Compound  Space group  System  Theory  Volume [Å³ per atom]  measured
Mn₃Ge  Pm-3m  parallel spin configuration  DFT-LDA  11.3  -
2H-CuCrO₂  -  parallel spin configuration  AM05  10.7  CuCrO2 (P63/mmc): volume = 10.92 Å³/atom (diffraction)